- monoclinic In4HgGe4Si5As6 (Cc): HSE06 calculated least direct gap 0.93 eV
- Tl4Nb2S11 (C2): r2SCAN bulk modulus 13 GPa
- orthorhombic Ga2GeO5 (Pnma): r2SCAN net magnetic moment 0.0 μB/atom
- orthorhombic FeTaP(210) (Pnma): RPBE adsorption energy of N by RPBE -0.93 eV
- hexagonal indium borate (P6_3/m): r2SCAN bulk modulus 170 GPa; vs expt.: InBO3 (R-3c): bulk modulus 158 GPa (synchrotron powder XRD in a diamond anvil cell at room temperature)
- L12 Pt3Ge: r2SCAN shear modulus 52 GPa, Young's modulus 146 GPa
- orthorhombic Cr4C3N (Fmm2): r2SCAN formation energy -0.1 eV/atom
- cubic ZnAgSc2(111) (Fm-3m): r2SCAN surface energy 1.4 J/m2